Calculated properties

## MgO, (001) film, about 10 Å thick, with Cu for the outermost Mg
optB86b-vdW results
workfunction: 5.55 eV

## GaNO4 (I-4), (100) surface, 4.5 Å film
PBEsol results
theoretical energy band gap: 3.18 eV

## RhPd2 (C2/m), (100) surface, 20.2 Å film
PBE results
N(E) within ~0.2 eV of E_F: 2.224 states/eV per atom

## rhombohedral Ge2SiN4 (R3m, no. 160), neutral vacancy on the Si sublattice (V_Si) (4-fold site), 28-atom supercell
PBE results
remark: doubtful: the moment doesn't fit the electron count, so bands are partly filled on this k-mesh
theoretical widest gap in the density of states around E_F: 1.480 eV
theoretical HOMO-LUMO energy gap ΔE_HL: 0.000 eV

## rhombohedral ordered Ga0.5Al1.5O3 (R3, no. 146), neutral vacancy on the O sublattice (V_O) (site 1 of 2), 40-atom supercell
HSE06@PBE results
theoretical widest gap in the density of states around E_F: 4.042 eV
theoretical HOMO-LUMO energy gap ΔE_HL: 4.042 eV
measured: Ga0.5Al1.5O3 (alloy, R-3c): band gap = 7.88 eV (film, XPS energy-loss onset)

## tetragonal tantalum selenide Ta2Se (P4/nmm, no. 129)
MACE-MPA-0 (machine-learned potential) results
atomic volume: 19.2 Å^3/atom
measured: volume = 18.67 Å³/atom (diffraction)

## low cristobalite (silicon dioxide), (100) facet, 5.1 Å thick film
LDA results
remark: doubtful: it includes the strain energy of another functional's geometry
surface energy σ: 0.77 J m⁻²
measured: SiO2 (amorphous): mean surface energy = 0.259 J/m² (296 K, surface in air, HF solution calorimetry)

## triclinic ordered Sc0.375In0.125Ga0.5N (P1, no. 1)
PET-MAD-S 1.6 (machine-learned potential) results
atomic volume: 13.0 Å^3/atom

## fluorite-type Al2Cu (Fm-3m), Zn substituting for Al, 1 in 16
PBEsol results
N(E) within ~0.4 eV of E_F: 0.278 states/eV per atom

## orthorhombic intermetallic NiCuZn2 (Pmmm, no. 47), (110) facet, 6.3 Å thick film
PBEsol results
workfunction: 4.86 eV

## Ta6Ni16Si7 (Fm-3m), Bi substituting for Si (site 1 of 2), 1 in 7
PBEsol results
N(E) within ~0.4 eV of E_F: 0.720 states/eV per atom

## wurtzite mercuric sulfide, (10-10) facet, 7.2 Å thick film
WC results
surface energy σ: 0.28 J m⁻²

## monoclinic titanium niobium silicide TiNbSi4 (P21/m, no. 11)
SevenNet-0 (machine-learned potential) results
atomic volume: 14.8 Å^3/atom

## monoclinic TiBr4 (titanium tetrabromide) (C2/c, no. 15)
r²SCAN+D3(BJ) results
theoretical energy band gap: 1.93 eV

## CoB (Pnma), (010) surface, 9.1 Å film
PBEsol results
average nearest-neighbor distance ⟨d_NN⟩: 1.932 Å
slab thickness between the outermost nuclei: 7.536 Å
minimum atomic pair distance r_min: 1.802 Å

## FeCo2 (P-3m1)
PBEsol results
a-axis length: 2.468 Å
c-axis length: 6.082 Å
volumetric mass density: 8.992 g/cm^3
average nearest-neighbor distance ⟨d_NN⟩: 2.446 Å
minimum atomic pair distance r_min: 2.436 Å